Calculated properties

compound  space group  method  average volume per atom [A^3/atom]  experiment
VOsIrZn  R-3m, No. 166  r²SCAN  13.5  -
Nb11FeSi24  C222, No. 21  r²SCAN  14.4  -
Sb32O47Te  P1, No. 1  r2SCANh  18.3  -
LiMnPt2  I4/mmm  r²SCAN  14.0  -
NaLi2Ge3SeS5  P-1  HSE  23.5  -
Mg7Fe2O9  Fm-3m  r2SCAN+U  9.5  -
Na3BO3  P63/m, No. 176  r²SCAN  12.1  Na3BO3 (P21/c): volume = 12.18 Å³/atom (diffraction)
TcGa2Al  P42/mnm, No. 136  r²SCAN  18.2  -